tetragonal Se4SnZr (I-4)
functional: r²SCAN
computed band gap: 1.23 eV

monoclinic Al2LuO6Sc (P21/c)
functional: PW91
computed band gap: 3.26 eV

trigonal AsBiGe2Te5 (P3m1), 30% unlike-species pairs, P3m1 ordering
functional: HSEsol
computed band gap: 0.30 eV

orthorhombic calcium iridate (Cmcm), under biaxial strain of -0.8% in the (001) plane
functional: GGA-PBEsol
computed band gap: 0.00 eV
expt.: unstrained CaIrO3 (post-perovskite, Cmcm): band gap 0.34 eV (resistivity)

YGaP2 (P3m1), on the lattice of InGaP2
functional: GW (G₀W₀@PBE)
computed band gap: 1.13 eV

tetragonal Al2BiSb (P-4m2)
functional: HSE06@PBE
computed band gap: 0.93 eV

pyrochlore lanthanum dititanate, under biaxial strain of +1% in the (110) plane
functional: LDA
computed band gap: 2.76 eV
expt.: unstrained La2Ti2O7 (monoclinic perovskite, P21): band gap 3.8 eV

monoclinic H2Li2O5Se (P21)
functional: PW91
computed band gap: 4.28 eV

Co2CrGe Heusler alloy, at 8 GPa
functional: GGA-PBEsol
computed band gap: 0.00 eV

hexagonal ordered W0.5Mo0.5Te2 (P-6m2), under biaxial strain of +3% in the (0001) plane
functional: LDA
computed band gap: 0.45 eV

tetragonal PtTi (P4/mmm)
functional: LDA
computed band gap: 0.00 eV

orthorhombic AsOsP (Pmn21)
functional: GW (G₀W₀@PBE)
computed band gap: 1.04 eV

rhombohedral Cd5S2SeTe2 (R3m), under biaxial strain of +1% in the (0001) plane
functional: GGA-PBEsol
computed band gap: 0.00 eV

rhombohedral gallium(III) selenide (R-3m)
functional: PBE+D3(BJ)
computed band gap: 0.00 eV
expt.: Ga2Se3 (β, Cc): band gap 1.96 eV (300 K, indirect, electroabsorption)

rhombohedral ordered In0.5Ga0.5Se (R3m)
functional: GW (G₀W₀@PBE)
computed band gap: 1.11 eV

B1 indium nitride, at the lattice parameters of ScN
functional: GGA-PBEsol
computed band gap: 0.86 eV
expt.: unstrained InN (P63mc): band gap 0.67 eV

tetragonal AlBN2 (P-4m2), -1.5% (001) biaxial strain, out-of-plane dimension fixed
functional: r²SCAN
computed band gap: 3.70 eV

SnGeSe2 (Pmc21), +1.5% biaxial strain in the (001) plane, other dimensions held
functional: HSE06@PBE
computed band gap: 1.11 eV

ordered MoS1.5Se0.5, sheet, uniaxial Δa/a0 = +1.5% at fixed transverse dimensions, with a the shortest lattice vector
functional: HSE06@PBE
computed band gap: 1.99 eV

trigonal CuS2Sc (P3m1)
functional: GGA-PBEsol
computed band gap: 0.83 eV
expt.: band gap 2.05 eV (powder, diffuse reflection spectroscopy)

Sc3AlN4 (Pmmm), +1.5% biaxial strain in the (100) plane, other dimensions held
functional: GGA-PBEsol
computed band gap: 0.26 eV

rhombohedral Ge4Si3 (R3m)
functional: BLYP
computed band gap: 0.58 eV

monoclinic As2MgO7Zn (C2)
functional: HSE06@PBE
computed band gap: 4.50 eV

monoclinic FI2LiV (P2/m)
functional: LDA
computed band gap: 0.15 eV